| crystal | symmetry | case | theory | result | experiment |
|---|---|---|---|---|---|
| γ-InSe | R3m | +1.5% uniaxial strain along [1-100] | PBEsol+D3 | volume 29 Å³ per atom | - |
| RbK4AuSb2 | R-3m | - | r2SCAN meta-GGA | static dielectric constant 13 | - |
| Sr2CdSe3 | Immm | - | evGW0@r2SCAN | calculated smallest direct gap 2.718 eV | - |
| HfCdO3 | R3c | - | r2SCAN meta-GGA | formation energy -2.8 eV per atom | - |
| Ir2Ti2Ca | I4/mmm | - | r2SCAN+SOC | calculated band gap 0.0 eV | - |
| B2NP | P-4m2 | -2% isotropic strain within the (001) plane | PET-OMat-S (machine-learned potential) | mean lattice thermal conductivity at 300 K 150.4 W/(m K); lattice thermal conductivity across the c axis at 300 K 157.7 W/(m K); lattice thermal conductivity along the c axis at 300 K 135.6 W/(m K); mean lattice thermal conductivity at 300 K with a single isotope of each element 160.0 W/(m K) | - |
| HgMgSi2As3P | P1 | - | r2SCAN meta-GGA | formation energy -0.3 eV per atom | - |
| CuRu2Ta | I-4m2 | - | MACE-MPA-0 (machine-learned potential) | formation energy -0.1 eV per atom | - |
| Sc3Ir3Co3AlIn2 | Imm2 | - | r2SCAN meta-GGA | volume 15 Å³ per atom | - |
| NbWC2 | Pmm2 | - | r2SCAN-L | density of states within about 0.2 eV of the Fermi level 0.646 states/eV per atom; mean Fermi velocity 3.514 10⁵ m/s | - |
| Zn2Mg2Cs4As3P | Fmm2 | - | r2SCAN meta-GGA | formation energy -0.7 eV per atom | - |
| Ga2Se2Te | I41md | -3% isotropic strain within the (110) plane | PET-MAD-S 1.6 (machine-learned potential) | lowest optical phonon at the zone centre (negative if imaginary) 47.27 cm⁻¹ | - |
| Cu4SnBi | F-43m | - | HSE06 hybrid DFT | calculated band gap 0.0 eV | - |
| CdGeSe2 | P4/mmm | - | rVV10 | volume 24 Å³ per atom | - |
| Sn4MgSe5 | R-3m | +1% biaxial strain parallel to (0001), zero out-of-plane strain | GGA-PBEsol | density of states within about 0.2 eV of the Fermi level 0.027 states/eV per atom; energy relative to the unstrained cell 1.902 meV/atom; mean in-plane stress, positive in tension 1.209 GPa | - |
| Tl2O2ClI | Pmm2 | +2.4% isotropic strain within the (001) plane | r2SCAN+D3(BJ) | longest distance from O to its first shell of neighbours 2.390 Å; strain normal to the (001) plane -2.541 % | - |
| TaNb3Ga2B2 | Cm | - | PET-OMat-S (machine-learned potential) | volume 15 Å³ per atom | - |
| Al2SiGeP2 | Cm | - | MACE-MPA-0 (machine-learned potential) | volume 21 Å³ per atom | - |
| NbYO4 | P2/c | +2.4% strain applied along the [100] axis | HSE06 hybrid DFT | longest distance from O to its first shell of neighbours 1.974 Å; mean transverse strain -0.699 % | - |
| In2AuPd | P-3m1 | +1.5% isotropic strain within the (0001) plane | PET-OMat-S (machine-learned potential) | energy relative to the unstrained cell 2.907 meV/atom; mean in-plane stress, positive in tension 1.400 GPa | - |
| ZrHf2Ca3Sb6 | Cm | - | SG4 | volume 27 Å³ per atom | - |
| Be2PN3 | Cmc21 | at a pressure of 5 GPa | AM05 | volume 8 Å³ per atom | - |
| Al3In2N5 | R3m | - | PET-OMat-S (machine-learned potential) | volume 13 Å³ per atom | - |
| TiTe2 | P63mc | - | DFT-LDA | volume 25 Å³ per atom | TiTe2 (P-3m1): volume 26.76 Å³/atom (diffraction) |